According to DFT (PBEsol), novgorodovaite (CaCH2O3Cl) (biaxially strained by +1% in the (001) plane) has a lattice constant a of 9.871 Å, a lattice constant b of 7.329 Å, a lattice constant c of 6.949 Å, a density of 2.442 g/cm³, a mean distance to the nearest neighbour of 1.417 Å and a shortest distance from O to its first shell of neighbours of 1.000 Å. In the lab, CaCH2O3Cl (C2/m) shows b = 7.38 Å (single crystal, 297 K, single-crystal X-ray diffraction, on the paper's own axes).